Computed values

LDA predicts that the (11-20) surface of AgAl6 in R-3 (3.8 Å film) has a computed band gap of 0.00 eV.
PBEsol predicts that a (11-20) slab of ordered In0.5Ga0.5Sb in P3m1 (4.5 Å thick) has a computed smallest direct gap of 1.250 eV. Measurements on bulk In0.5Ga0.5Sb (alloy, F-43m) find a band gap of 0.43 eV.
PBEsol gives a (11-20) slab of AlCo in R-3m (6.7 Å thick) a work function of 4.20 eV.
LDA gives neutral interstitial Si in ordered Ge0.25Si0.75 in Amm2 (+0.75% biaxial (11-20) strain, 32-atom supercell, Ge-rich conditions) (remark: doubtful: it includes the strain energy of another functional's geometry) a formation energy of 2.80 eV.
PBE predicts that a neutral N vacancy (next to 3 Si) in Ge3Si3N8 in R3 (28-atom cell) has a computed widest gap near the Fermi level of 1.653 eV and a computed gap between filled and empty levels of 0.000 eV.
PBEsol gives neutral Al on the Cu site in Al4CoCu in P4/mmm (vs. pure elements, 24 atoms/cell) a formation energy of 1.09 eV.
PBE predicts that orthorhombic PtSi has a lattice constant a of 5.656 Å, a lattice constant b of 3.629 Å, a lattice constant c of 5.994 Å, a density of 12.05 g/cm³, a mean distance to the nearest neighbour of 2.438 Å and a shortest distance between two atoms of 2.438 Å. As measured, it has a = 5.595, b = 3.603, c = 5.932 Å (diffraction, on the paper's own axes) and a density of 12.47 g/cm³ (orthorhombic).
PBE0 gives Al2O4Zn spinel in Fd-3m a computed band gap of 6.67 eV.
r2SCAN gives a (010) slab of Al2AsN in Cm (8.9 Å thick) a mean distance to the nearest neighbour of 1.999 Å, a distance between the film's outermost nuclei of 8.232 Å and a shortest distance between two atoms of 1.799 Å.
SevenNet-0+D3(BJ) (machine-learned potential) predicts that a neutral Se-on-S antisite (site 1 of 3) in Zr2S3Se in P3m1 (24-atom cell, from the pure elements) has a formation energy of 0.45 eV.
PBEsol gives a neutral vacancy on the Hg sublattice in HgLi in R-3m (32-atom simulation cell) a density of states within about 0.4 eV of the Fermi level of 0.334 states/eV per atom.
PBE gives Sr substituting for K (site 1 of 2) in KAuC2N2 in R-3 (1 in 6) (remark: doubtful) a net spin moment of the cell of 0.486 μB and a largest spin moment on one atom of 0.008 μB.
optB88-vdW gives Si-I a volume of 20.4 Å³ per atom. In experiments on it, the volume is 20.02 Å³/atom (298 K, diffraction).
PBEsol predicts that AlInO6Sc2 in Cm has an electron effective mass of 0.41 electron masses.
PBE gives the (110) surface of Ca3BN3 in P4/mmm (5.0 Å film) (remark: doubtful: it includes the strain energy of another functional's geometry) a surface energy of 0.65 J/m².
PBEsol predicts that a (001) slab of B20 MnSi (11.2 Å thick) has a magnetic moment of 0.70 μB per atom.
PBE gives a (110) slab of AuInSn in C2/m (10.7 Å thick) a computed band gap of 0.00 eV.
RPBE predicts that the (010) surface of Ga3P2Sb in Imm2 (12.2 Å film) has an electron affinity of 3.68 eV.
LDA gives an atomically thin sheet of Mo2SnTe8W in Pm (1 layer thick) (remark: doubtful) a work function of 4.75 eV.
r2SCAN+D4 predicts that Sb2Se3 in Pnma has a computed smallest direct gap of 1.018 eV. In the lab, it shows a smallest direct gap of 1.17 eV (orthorhombic, 298 K).
PBE predicts that CoNiSi2 in Pmc21 (remark: doubtful: it includes the strain energy of another functional's geometry) has a formation energy of -0.50 eV per atom.
PBEsol+D3(BJ) predicts that an atomically thin sheet of Ga8S2Se5Te has an electron effective mass of 0.18 electron masses.
PBEsol predicts that CaClPSr in P4/mmm (remark: without LO-TO splitting) has a highest zone-center phonon of 250 cm⁻¹.
PBE predicts that a (100) slab of ReSi4Ta in C2/m (11.9 Å thick) has a mean distance to the nearest neighbour of 2.528 Å, a distance between the film's outermost nuclei of 10.86 Å and a shortest distance between two atoms of 2.414 Å.
PBE gives a (010) slab of CoNi3Pd2 in Amm2 (3.7 Å thick) a work function of 4.90 eV.
TPSS predicts that a W atom occupying a Mo lattice site in GeMoSi in I4mm (1/9 substitution) (remark: doubtful: it includes the strain energy of another functional's geometry) has a substitution energy of 0.55 eV.
rev-vdW-DF2 gives a sheet of ZrSnS2Se2 in Pm (1 layer) (remark: doubtful) a work function of 6.24 eV.
EAM (force field) gives CoFe2Pd in Pmma (remark: doubtful: it relaxed to a cell whose proportions differ from the given one's by over 8%) a shear modulus (Hill average) of 56.44 GPa, a Young's modulus (Hill average) of 153.2 GPa, a highest zone-centre vibration of the computed cell of 302.0 cm⁻¹, a Poisson's ratio (Hill average) of 0.357, a longitudinal speed of sound in a polycrystal of 5.194 km/s and a transverse speed of sound in a polycrystal of 2.448 km/s.
PBEsol gives a (001) slab of rock-salt NTh in Fm-3m (5.1 Å thick) a surface energy of 1.41 J/m².
TPSS predicts that wurtzite AlN in P63mc (remark: doubtful: it includes the strain energy of another functional's geometry) has a formation energy of -1.49 eV per atom. In experiments on it, the formation enthalpy is -75.6 kcal/mol (hexagonal, 298 K).
RPBE predicts that a (110) slab of delta-H2Ti in Fm-3m (10.8 Å thick) (remark: doubtful: it includes the strain energy of another functional's geometry) has a surface energy of 1.60 J/m².
PBE gives the (110) surface of VMn in Pm-3m (6.1 Å film) (remark: doubtful) a mean distance to the nearest neighbour of 2.443 Å, a distance between the film's outermost nuclei of 4.045 Å and a shortest distance between two atoms of 2.404 Å.